Simulation summary

Formula  Space group  System  Theory  Remark  Result  observed
cubic CaIn3  Pm-3m  -  GGA-PBEsol  doubtful  density of states N(E) averaged over approximately E_F ± 0.2 eV 0.474 states/eV per atom; mean Fermi speed 8.224 10⁵ m/s  -
tetragonal B6Pu  P4/mmm  -  r²SCAN  -  volume 9.9 A^3/atom  B6Pu (Pm-3m): volume 10.14 Å³/atom (diffraction)
Co2Pt2PdNi  P4mm  -  r²SCAN  -  total magnetic moment per atom 1.01 μB/atom  -
triclinic C8H6N2O2S4  P-1  at 0.5 GPa  HISS  -  theoretical bandgap 2.19 eV  -
orthorhombic Fe3Pd5  Cmmm  spins alternating (100) planes  v2-sregTM  -  total magnetic moment per atom 0.00 μB/atom  -
GePb8C3  P3m1  -  r²SCAN  -  volumetric mass density 9.258 g/cm3; average distance from each atom to its closest neighbor 2.453 Å; lattice constant a 3.647 Å; cell parameter along the c axis 27.51 Å; mean first-shell distance at the Pb site 2.873 Å  -
cubic GaLaO3  Pm-3m  -  rev-vdW-DF2  doubtful  orientationally averaged effective hole mass (harmonic average) 1.010 m₀  -
monoclinic Co3Ni2RuSi4  C2/m  -  WC  doubtful: it includes the strain energy of another functional's geometry  E − E(P2/m ordering) -11.76 meV atom⁻¹  -
rhombohedral Al4Cu2Fe  R3m  R3m order with 75% unlike pairs  PET-OMat-S (machine-learned potential)  -  VRH shear modulus G 55.58 GPa; Young's modulus E in the Hill approximation 142.8 GPa; highest zone-center phonon frequency of the computed cell 357.9 cm^-1; ΔE relative to the R-3m ordered structure (100% unlike pairs) 37.78 meV atom⁻¹; VRH Poisson's ratio 0.284; longitudinal wave speed c_L in a polycrystal 6.110 km/s  -
tetragonal ordered Hf3Zr0.5Ti0.5As  P4/mmm  -  r2SCAN+D3(BJ)  -  density of states N(E) averaged over approximately E_F ± 0.2 eV 0.808 states/eV per atom  -
trigonal LiNaTe2Zn  P3m1  -  SevenNet-0+D3(BJ) (machine-learned potential)  -  elastic tensor component C44 9.89 GPa; VRH Poisson's ratio 0.323; longitudinal wave speed c_L in a polycrystal 3.093 km/s; v_t (polycrystal) 1.582 km/s; Debye characteristic temperature from elastic data 180.4 K  -
tetragonal MgScSn6  P4/mmm  -  PET-OMat-S (machine-learned potential)  -  elastic tensor component C44 18.45 GPa; VRH Poisson's ratio 0.376; longitudinal wave speed c_L in a polycrystal 3.446 km/s; v_t (polycrystal) 1.536 km/s; Debye characteristic temperature from elastic data 175.4 K  -
cubic Bi2C4Na6O16S  Fd-3  -  r²SCAN  -  lattice constant a 14.36 Å; volumetric mass density 3.999 g/cm3; average distance from each atom to its closest neighbor 1.624 Å  -
orthorhombic ordered In0.2Ga0.8Sb  Imm2  -  evGW0@r2SCAN  -  theoretical bandgap 0.81 eV  -
TaSn2Se4Te2  P3m1  -  SCAN+rVV10  -  density of states N(E) averaged over approximately E_F ± 0.2 eV 0.511 states/eV per atom  -
hexagonal MnNb3Si2Sn2  P-6m2  -  r²SCAN  -  volume 18.5 A^3/atom  -